* Sr2Pb2O3S (Fmm2, no. 42), neutral Va_S, 32 atoms per supercell: rev-vdW-DF2 mean outward displacement of first-shell atoms from the defect site -0.189 Å, maximum host-atom displacement 0.719 Å
* sodium zinc arsenide (NaZnAs) (P4/nmm, no. 129), neutral Va_As, 24 atoms per supercell: PBE0 calculated maximum gap around the Fermi energy 0.475 eV, calculated occupied-unoccupied gap 0.000 eV
* zinc metastannate (C2/m, no. 12): HSE06@PBE calculated lowest direct bandgap 2.374 eV [measured: ZnSnO3 (R-3): band gap 3.7 eV (powder, optical absorption)]
* ordered AlP0.4As0.6 (Cm, no. 8): PET-OMAD-S (machine-learned potential) bulk modulus B0 74 GPa
* sodium iron cobalt fluoride (Na2FeCoF6) (C2/m, no. 12), neutral Va_F (next to 2 Co), 30 atoms per supercell: DFT (LDA) calculated maximum gap around the Fermi energy 0.304 eV, calculated occupied-unoccupied gap 0.000 eV
* ZrMn2 Laves phase: MACE-MPA-0 (machine-learned potential) formation energy from the elements -0.23 eV per atom [measured: formation enthalpy -66.6 kJ/mol (high-temperature drop calorimetry)]
* titanium monosilicide, (001)-oriented film, ~10 Å thick: DFT (LDA) work function φ 4.30 eV
* NiPSe2S, ultrathin sheet: DFT-PBE (remark: not the ground state; doubtful: the cell and its end members may not have kept one structure) ΔE_mix vs. isostructural 2D NiPS3 and 2D NiPSe3 4.309 meV atom⁻¹
* ordered InSbSe1.5Te1.5 (Imm2, no. 44): rSCAN mean density of states in a window of roughly ±0.4 eV centred on EF 0.361 states/eV per atom
* ordered Sn0.5Ge0.5Sb2Te4 (Cm, no. 8), ultrathin sheet, 1 layer thick: PBE+D3(BJ) (remark: doubtful) E_vac − E_VBM 4.93 eV
* AuBe intermetallic (P213, no. 198), In_Au, 12.5% In doping: DFT-PBEsol lattice constant a 4.702 Å, average nearest-neighbor distance at the 7-coordinate dopant site 2.728 Å, relative variation of the volume per atom 2.865 %
* Ga2CO(11-20) (P3m1, no. 156), 10.0-Å-thick slab: DFT-r2SCAN work function φ 5.09 eV
* RuNi intermetallic (R-3m, no. 166), Al_Ni, 1/16 substitution: DFT-PBE mean density of states in a window of roughly ±0.4 eV centred on EF 1.429 states/eV per atom
* bismuth-I(11-20), 6.8-Å-thick slab: DFT (LDA) surface energy 0.58 J/m² [measured: Bi (phase not stated): mean surface energy 0.55 J/m² (523 K)]
* galena (lead sulphide) (Fm-3m, no. 225): DFT-r2SCAN calculated maximum gap around the Fermi energy 0.692 eV, calculated occupied-unoccupied gap 0.692 eV [measured: band gap 0.41 eV (powder, diffuse reflectance)]
* xenotime-type scandium orthophosphate, Si_P, 1/6 substitution: HSEsol calculated maximum gap around the Fermi energy 5.711 eV, calculated occupied-unoccupied gap 0.515 eV, net spin magnetic moment per cell 0.998 μ_B, maximum local spin moment 0.197 μ_B [measured: undoped ScPO4 (I41/amd): optical gap 7.5 eV (powder, exciton peak in VUV luminescence excitation spectrum)]
* ordered Mg0.5Zn0.5I2 (P2/m, no. 10): PET-OMAD-S+D3(BJ) (machine-learned potential) (remark: without LO-TO splitting) highest-frequency Γ mode without LO–TO splitting 256 cm^-1
* GaAl2N3 (Cm): PBE+D3 cell volume per atom 10.9 Å^3/atom
* YTaBr5Cl3 (P1, no. 1): DFT (LDA) calculated band gap 1.30 eV
* ordered Hf0.25Zr0.25Ti0.5O2 (P2, no. 3): DFT-PBE calculated density 5.891 g/cm³, avg. NN distance rNN 1.923 Å, lattice constant a 4.798 Å, cell length b 5.720 Å, lattice parameter c 5.068 Å, angle β between the conventional lattice vectors a and c 90.19 deg
* Mo4Se4Te3S, sheet: DFT-PBE (remark: doubtful) work function φ 4.96 eV
* In6TeSe3S2, Bi substituting for S in a sheet, 1 in 6: r2SCAN+D3(BJ) (remark: doubtful: it includes the strain energy of another functional's geometry) ΔE_sub 2.48 eV
* IrSbTe (Pca21), (100) surface, 9.6 Å film: DFT-r2SCAN (remark: doubtful: it includes the strain energy of another functional's geometry) surface energy 1.08 J/m²
* ordered In0.6Ga0.4As (Imm2, no. 44): DFT-PBEsol lattice constant a 4.178 Å, cell length b 20.89 Å, lattice parameter c 5.928 Å, calculated density 5.511 g/cm³, avg. NN distance rNN 2.510 Å, average bond length from Ga to its 4 closest atoms 2.473 Å
* SnGeSb4Se8 (Cm), sheet, 1 layer: HSE06@PBE (remark: doubtful: the step to a band edge, which was taken from another method's bands, may not hold here) calculated band gap 0.24 eV
* Pt3S4Se2 (P-3m1, no. 164), Bi_Pt (next to 3 S and 3 Se), 16.7% Bi doping: DFT (LDA) (remark: doubtful: it relaxed to a cell whose proportions differ from the given one's by over 8%) calculated occupied-unoccupied gap 0.000 eV
* ordered W0.5Mo0.5N(11-20) (P3m1, no. 156), 7.3-Å-thick slab: DFT-PBEsol work function φ 4.25 eV
* PbFCl-type gadolinium oxybromide, S_Br, 1/8 substitution: DFT-PBE net spin magnetic moment per cell 57 μ_B, maximum local spin moment 6.775 μ_B
* Cr2I2ClBr3, sheet: DFT (LDA) (remark: doubtful) E_vac − E_VBM 6.22 eV
* Cd6SSe2Te3 (Cm): DFT-PBE cell volume per atom 32.3 Å^3/atom
* magnesium tin nitride(11-20) (P3m1, no. 156), 6.8-Å-thick slab: LAK calculated lowest direct bandgap 0.851 eV [measured: bulk MgSnN2 (alloy, Fm-3m): band gap 2.3 eV]
* B3NP2 (Imm2, no. 44): GFN1-xTB (tight binding) calculated maximum gap around the Fermi energy 2.079 eV, calculated occupied-unoccupied gap 2.079 eV